Compound; Space group; System; Method; Remark; Result; expt.
ZnCu2SiTe3S; Pc; -; mBJ; -; electron effective mass m* 0.22 m₀; -
AlAsO₄; C222₁; -3% biaxial strain in the (001) plane; LDA; -; electron effective mass m* 0.59 m₀; -
Ge₅S₂SeTe₂; R3̄m; -; PET-MAD-S 1.6 (machine-learned potential); -; formation energy -0.1 eV per atom; -
CF₄; C2/c; at 8 GPa; PET-OMAD-S+D3(BJ) (machine-learned potential); -; lowest zone-center optical phonon frequency (negative if imaginary) 88.42 cm^-1; -
MnCo₅Tl₆; Cmmm; +1% biaxial strain in the (001) plane; PBEsol+DMFT; -; "maximum dynamically screened moment of a d shell in the paramagnetic state 3.419 μB; instantaneous d-shell moment (maximum over sites) 3.570 μB"; -
Sr₂ScNbO₆; Fm3̄m; -; WC; doubtful: it includes the strain energy of another functional's geometry; formation energy -3.3 eV per atom; -
YCu₂AlGa; I4mm; at 10 GPa; r²SCAN; -; N(E) within ~0.2 eV of E_F 0.456 states/eV per atom; -
ZrGeSi₄N₈; I4̄; -; GGA-PBEsol; doubtful; hole effective mass (harmonic mean over directions) 2.083 m₀; -
TiSn₂; Fddd; -; HSE06; -; cell volume per atom 22 Å^3/atom; -
C2H4O2; Pna21; -; rVV10; -; cell volume per atom 9 Å^3/atom; -
ScAl₄N₅; Immm; -2.4% biaxial strain in the (001) plane; r²SCAN; -; cell volume per atom 9 Å^3/atom; -
C₂H₇N₃O₂; P1̄; -; r2SCAN+D3(BJ); doubtful; hole effective mass (harmonic mean over directions) 3.468 m₀; -
WTiTa₂O₈; Cm; on the lattice of WTiV2O8; GGA-PBEsol; -; N(E) within ~0.4 eV of E_F 0.176 states/eV per atom; -
CdHg₃Mg₄S₂Se₆; Cm; -; HSE06; -; cell volume per atom 27 Å^3/atom; -
In2Au4BiSb; Amm2; -0.8% uniaxial strain along [010]; r²SCAN; -; "cell parameter a 16.88 Å; length of lattice vector b 3.933 Å; lattice parameter c 10.79 Å; D_calc 12.51 g/cm^3; mean nearest-neighbour distance 2.838 Å; shortest In–neighbor distance in the first coordination shell 2.846 Å"; -
CaSe2; C2/c; -; r²SCAN; -; cell volume per atom 26 Å^3/atom; -
Cu₄CdHgI₈; Amm2; -; PET-OMat-S (machine-learned potential); -; K_0 17 GPa; -
Am₂O₂BrCl; P4mm; +3% biaxial strain in the (100) plane, other dimensions held; GGA-PBEsol; doubtful; "N(E) within ~0.2 eV of E_F 1.631 states/eV per atom; spin polarisation of the electronic states near the Fermi level 100 %"; -
Ta₃FePt; Cmme; -; EAM (force field); -; K_0 170 GPa; -
TiNbW₂C₃; Cm; -; GGA-PBEsol; -; cell volume per atom 11 Å^3/atom; -
Ta2TiO6; C2/m; C2/m order with 67% unlike pairs; LDA; -; total magnetic moment per atom 0.1 μ_B/atom; -
rhombohedral AgBiSe2; R-3m; at 1.5 GPa; M11; -; theoretical band gap 4.8 eV; AgBiSe2 (P-3m1) at ambient pressure: band gap 0.6 eV (at an unstated temperature)
C₁₆H₂₂Br₆F₂N₂Sn; P1̄; -; rVV10; -; "cell parameter a 7.239 Å; length of lattice vector b 8.115 Å; lattice parameter c 11.04 Å; D_calc 2.424 g/cm^3; mean nearest-neighbour distance 1.336 Å"; -
Y₆CP₂S₃; C2/m; +4.5% shear strain between [100] and [010]; OFR2; -; N(E) within ~0.4 eV of E_F 0.262 states/eV per atom; -
K₃NaNb₄O₁₂; Im3̄m; -; r²SCAN; -; theoretical band gap 2.0 eV; -
MgIr₈; I4/mmm; -; GFN1-xTB (tight binding); -; K_0 141 GPa; -
Zn₃P₂O₈; P1̄; -; r2SCAN+D4; -; electron effective mass m* 0.43 m₀; -
KNa2Au3AsP; P1; -; r²SCAN; doubtful: it includes the strain energy of another functional's geometry; E − E(R3m ordering) 0.621 meV/atom; -
BaBe₂ZnB₂O₆F₂; P3̄; at 4 GPa; GGA-PBEsol; -; theoretical band gap 5.5 eV; -
MnFe11Ir4; Pm-3m; +1.6% biaxial strain in the (001) plane, other dimensions held; r²SCAN; -; total magnetic moment per atom 2.5 μ_B/atom; -
VNi₆Si; P4/mmm; -0.8% uniaxial strain along [100]; MACE-MPA-0 (machine-learned potential); -; "energy difference ΔE with respect to the unstrained lattice 0.484 meV/atom; uniaxial stress (tension positive) -1.761 GPa"; -
Ba2Li6In; P-3m1; -; HISS; -; N(E) within ~0.2 eV of E_F 0.409 states/eV per atom; -